DFT results

TiSc2B5 (Cmcm, #63) by GGA-PBE => E_f -0.8 eV per atom
Na5KO3 (P3m1, #156) by GGA-PBE => shear elastic modulus 20 GPa, E-modulus 48 GPa
V2KRbH6 (P-6m2, #187), transition: Néel by r2SCAN linear response => θ_CW (linear response) -1379 K, magnon band width W_mag (linear-response method) 319 meV, magnon velocity v_m calculated by the linear-response method 124.2 km s⁻¹
PtNpSb (F-43m, #216) by r2SCAN+rVV10 => atomic volume 25 Å³/atom
Rh3Ce (Pm-3m, #221) by GGA-PBE => atomic volume 17 Å³/atom; vs lab value: volume 16.28 Å³/atom (diffraction)
BaMgB2O5 (C2) by r²SCAN => atomic volume 13 Å³/atom
monoclinic NaSbS2 (C2/c) by r²SCAN => density 3.56 g/cm3, energy relative to the most stable decomposition products -55 meV atom⁻¹, atomisation energy per atom 3.19 eV per atom; vs lab value: NaSbS2 (β, NaCl type, high-temperature modification, Fm-3m): density 3.6 g/cm³ (X-ray density)
VScC2 (P6_3/mmc, #194) by r²SCAN => density 4.69 g/cm3, energy relative to the most stable decomposition products -36 meV atom⁻¹, atomisation energy per atom 6.63 eV per atom, DOS at E_F 0.32 per eV per atom